Simulation summary

HfTiS2Se2, sheet / PBEsol / vacuum work function 5.5 eV
MoCl3, free-standing 2D crystal, +3.6% biaxial strain in its plane / PBEsol / maximum atom-resolved spin moment 0.799 Bohr magnetons / elastic strain energy 18.04 meV per atom / mean in-plane 2D stress (positive = tensile) 2.244 N/m
Be12Pt (space group I4/mmm) / LDA / mean atomic volume 8 Å3/atom
LiMn3Ni2O8 (space group Imm2) / r2SCAN / computed gap between occupied and unoccupied bands at the sampled k-points (may overestimate the band gap, reported as 0 below 0.1 eV) 0.00 eV
B3 AlAs / LDA (remark: without LO-TO splitting) / highest-frequency Γ mode without LO–TO splitting 360 cm⁻¹ [measured: highest zone-centre phonon 363 cm⁻¹ (zinc blende, Raman)]
HfSb (space group Pm-3m) / PBE / N(E) within ~0.2 eV of EF 1.077 states/eV per atom / ⟨vF⟩ 4.483 10⁵ m/s
rock-salt SiC (space group Fm-3m) / PET-OMAD-S (machine-learned potential) / compression modulus 259 GPa [measured: SiC (β (3C), F-43m): bulk modulus 211 GPa (298 K, from elastic constants)]
MnVO3 (space group R3c) / r2SCAN (remark: doubtful: two programs disagree under PBEsol) / lattice parameter a 5.080 Å
In2GaAlSe6 (space group P-6m2) / r2SCAN (remark: doubtful: it includes the strain energy of another functional's geometry) / heat of formation -0.6 eV per atom
MnTi2O4 (space group Fd-3m), +0.5% uniaxial strain along [110] / CHGNet 0.3.0 (machine-learned potential) / mean atomic volume 12 Å3/atom
diamond-cubic Ge (space group Fd-3m) / PBE / mass density 5.031 g/cm^3 / ⟨dNN⟩ 2.497 Å / lattice parameter a 5.767 Å / shortest Ge nearest-neighbor distance 2.497 Å [measured: density 5.33 g/cm³ (cubic, 298 K), a = 5.658 Å (diamond, table headed low temperature)]
cubic perovskite BaRuO3 (space group Pm-3m), at 8 GPa / r2SCAN / N(E) within ~0.2 eV of EF 0.257 states/eV per atom / spin polarisation of the electronic states near the Fermi level -50.43 % / maximum atom-resolved spin moment 1.155 Bohr magnetons
HfNiGe (space group F-43m), -2% biaxial strain in the (001) plane / GW (G0W0@PBE) / computed smallest direct gap 1.834 eV
CsNa2 (space group P6_3/mmc) / r2SCAN / N(E) within ~0.4 eV of EF 0.560 states/eV per atom
CSiO4 (space group Imm2) / HSEsol / computed smallest direct gap 7.366 eV
BiNbO4 (space group Cmmm) / PBE0 / computed energy band gap 3.0 eV [measured: BiNbO4 (phase not stated): band gap 2.6 eV]